Se1 Te1 Zn2 (space group No. 160), R3m atomic arrangement with 50% mixed pairs
functional: r2SCAN meta-GGA
calculated band gap: 1.04 eV
expt.: ZnSe0.5Te0.5 (alloy, F-43m): band gap = 2.12 eV

C6H8N2O2 (space group No. 14), at a pressure of 8 GPa
functional: DFT-LDA
calculated band gap: 1.73 eV

CuPd3Au2Sn8 (space group Pm)
functional: DFT (PBEsol)
calculated band gap: 0.00 eV

Al1 In1 P1 Sb1 (space group No. 6), lattice fixed to that of AlGaPSb
functional: r2SCAN meta-GGA
calculated band gap: 0.49 eV

Al1 Co6 Ga1 Si4 (space group No. 191)
functional: HISS
calculated band gap: 0.00 eV

Fe3 Mn1 Si4 (space group No. 146), (0001) biaxial strain, ε = +0.8%
functional: DFT (PBEsol)
calculated band gap: 0.00 eV

Cu1 Sr1 (space group No. 166), (0001) biaxial strain, ε = +1.5%
functional: r2SCAN meta-GGA
calculated band gap: 0.00 eV

Bi1 I1 Sr2 (space group No. 166)
functional: CAM-B3LYP
calculated band gap: 4.11 eV

PdTe (space group Fm-3m)
functional: HSEsol
calculated band gap: 0.00 eV
expt.: PdTe (P63/mmc): band gap = 0 eV (a metal, no gap)

As1 In6 N1 P4 (space group No. 156)
functional: TM
calculated band gap: 0.00 eV

Pb5 Se7 Sn2 (space group No. 71), Immm atomic arrangement with 43% mixed pairs
functional: HSE06 hybrid DFT
calculated band gap: 0.31 eV

Hf3 O5 (space group No. 15)
functional: WC
calculated band gap: 0.00 eV

Ga1 In1 S1 Te1 (space group No. 6), Pm atomic arrangement with 100% mixed pairs
functional: HSE06+D3
calculated band gap: 1.19 eV

Ge3 Hf2 Ru2 Si1 (space group No. 38)
functional: HSE12s+SOC
calculated band gap: 0.00 eV

Al1 Se2 (space group No. 194)
functional: HSEsol
calculated band gap: 0.00 eV

Ge1 Pb4 Si7 (space group No. 156), at a pressure of 4 GPa
functional: HSE06 hybrid DFT
calculated band gap: 0.00 eV

ZnV2Se4 (space group C2/m), +1.5% biaxial strain in the (001) plane, other dimensions held
functional: DFT (PBEsol)
calculated band gap: 0.00 eV

Sb8 Se9 (space group No. 166), +2% (0001) biaxial strain, out-of-plane dimension fixed
functional: HSE06 hybrid DFT
calculated band gap: 0.00 eV

Li1 O2 Yb1 (space group No. 166)
functional: HSE06 hybrid DFT
remark: 4f levels left out
calculated band gap: 6.32 eV

Pt2 Sn4 Zn1 (space group No. 166)
functional: DFT (PBEsol)
calculated band gap: 0.00 eV

Al3 As2 B3 N4 (space group No. 38)
functional: optB88-vdW
calculated band gap: 0.00 eV

Ba5 Sn1 (space group No. 123)
functional: HSE06 hybrid DFT
calculated band gap: 0.00 eV

As2 Ga5 P3 (space group No. 5)
functional: HSE06@PBE
calculated band gap: 2.08 eV
expt.: GaAs0.4P0.6 (alloy, F-43m): band gap = 2.1 eV (300 K)

Al4 Ba2 Ga3 Ge1 (space group No. 115)
functional: rMS-RPBEl
calculated band gap: 0.00 eV